formula, symmetry, system, method, remark, result, experimental value
Ca3AlO, "Pm-3m, cubic", "under uniaxial strain of +1% in the [110] direction, other dimensions fixed", AM05, -, DOS near EF (about ±0.2 eV) 0.700 states/eV per atom; E(ε) − E(0) 0.639 meV/atom; uniaxial normal stress (compression negative) 1.048 GPa, -
YRbO2, "R-3m, rhombohedral", -, DFT (PBEsol), -, onset of the high-absorption region (α ≥ 10/μm) 4.334 eV; reflectivity R(λ = 589 nm) 11.28 %; RI at 589 nm 2.002; optical extinction coefficient at a wavelength of 589 nm 0.121; RI at 193 nm 1.856; optical extinction coefficient at a wavelength of 193 nm 0.869, -
β-PbO2, -, -, DFT (LDA), -, cell volume per atom 13.8 Å3/atom, volume = 13.88 Å³/atom (diffraction)
YZrSb, P4/nmm, -, PET-MAD-S 1.6 (machine-learned potential), -, cell volume per atom 25.6 Å3/atom, -
Pd3WS3Se2, "Cm, monoclinic", -, DFT (r2SCAN), without LO-TO splitting, top zone-centre optical mode 390 cm^-1, -
Sc6Sn2O, "Fm-3m, cubic", -, DFT (PBEsol), -, cell volume per atom 19.3 Å3/atom, -
Mg6NiPtPd4, I4/mmm, +0.8% uniaxial strain along [001], PBEsol+DMFT, -, largest screened d-shell local moment in the paramagnetic phase 0.064 μ_B; largest equal-time local magnetic moment of any d shell 0.876 μ_B; ratio of the quasiparticle effective mass to the band mass 1.079, -
SrGeNb2O8, "C2/m, monoclinic", -, mBEEF, -, heat of formation -2.77 eV/atom, -
ZrTiCo2Cu2In2, "P-4m2, tetragonal", (110)-plane biaxial strain: +1.6%, DFT (r2SCAN), -, lowest optical-branch frequency at the BZ center (negative for an imaginary mode) 65.39 cm^-1, -
SnPbGe2CSi3, "Pm, monoclinic", -, hybrid DFT (HSE06), -, heat of formation 0.43 eV/atom, -
PbSe2, "I4/mcm, tetragonal", -, DFT (PBEsol), -, bulk elastic modulus 54 GPa, -
chalcopyrite AgInTe2, -, -, MS-PBEl, -, cell volume per atom 34.0 Å3/atom, volume = 33.02 Å³/atom (diffraction)
GaAl5SbAs5, "P3m1, trigonal", (0001)-plane biaxial strain: -1.5%, GFN1-xTB (tight binding), -, lowest optical-branch frequency at the BZ center (negative for an imaginary mode) -37.29 cm^-1, -
ZrPd3, "Pm-3m, cubic", -, PET-OMat-S (machine-learned potential), without LO-TO splitting, top zone-centre optical mode 191 cm^-1, -
AsSb3STe5, "R3m, rhombohedral", -, SCAN+rVV10, -, computed minimum direct energy gap 0.325 eV, -
NiIn2, "Fm-3m, cubic", -, DFT (LDA), -, heat of formation -0.20 eV/atom, -
WMnRuAl, "F-43m, cubic", -, SCAN, -, cell volume per atom 13.2 Å3/atom, -
ordered W0.5Mo0.5Pt, "Pmmm, orthorhombic", -, DFT (PBEsol), -, heat of formation -0.26 eV/atom, -
NiSn2, "R-3m, rhombohedral", cell parameters taken from AuSn2, DFT (LDA), -, lowest optical-branch frequency at the BZ center (negative for an imaginary mode) -35.71 cm^-1, -
ordered Mg0.4Zn0.6S, "Imm2, orthorhombic", -, DFT (LDA), doubtful: it includes the strain energy of another functional's geometry, heat of formation -1.12 eV/atom, -
Ti3W3Au2, "R32, rhombohedral", -, DFT (r2SCAN), -, DOS near EF (about ±0.2 eV) 0.902 states/eV per atom, -
MgZrIrAl, "F-43m, cubic", -, PBE0, -, computed band gap 2.12 eV, -
Ni8AgAu, "P2/m, monoclinic", -, EAM (force field), -, lowest optical-branch frequency at the BZ center (negative for an imaginary mode) 47.61 cm^-1, -
Cs2V2Br5Cl, "Amm2, orthorhombic", -, r2SCAN+rVV10, not the ground state, net magnetic moment μ 0.60 μB/atom, -